Computed values

We ran DFT (PBE) on the (110) facet of HfSnS4 (Imma) (7.7 Å thick layer) and found that its valence band maximum below the vacuum level is 6.19 eV.
We ran GLLB-SC on Sb2SeSI2 (Pmc2_1) (remark: doubtful) and found that its mh* (harmonic average over directions) is 0.841 m_e.
We ran DFT-LDA on a (0001) film of Sb (about 15 Å thick) and found that its WF is 4.56 eV.
We ran r2SCAN meta-GGA on the point defect Ga(Cd) in cubic spinel CdCr2O4 (1 out of 4) and found that its total spin magnetic moment of the cell is 24.96 μ_B and its maximum atom-resolved spin moment is 3.013 μ_B.
We ran DFT (PBE) on Ag (Fm-3m) and found that its volume per atom is 17.8 Å³ per atom. In experiments on it, the volume is 17.06 Å³/atom (diffraction).
When AlGa3O6 (Cm) is calculated with DFT (PBEsol), the ΔHf is -2.26 eV per atom.
We ran r2SCAN meta-GGA on Zr substituting for Sc in ScAlO3 (R3c) (12.5% Zr) and found that its lattice constant a is 5.091 Å, its cell length c is 13.14 Å, its mean dopant–neighbour distance over the 6 closest atoms is 2.164 Å and its volume change per atom is 0.622 %.
We ran DFT (PBEsol) on the (110) facet of AuInSn2 (P4/mmm) (9.7 Å thick layer) (remark: doubtful) and found that its density of states within about 0.2 eV of the Fermi energy is 0.454 states/eV per atom.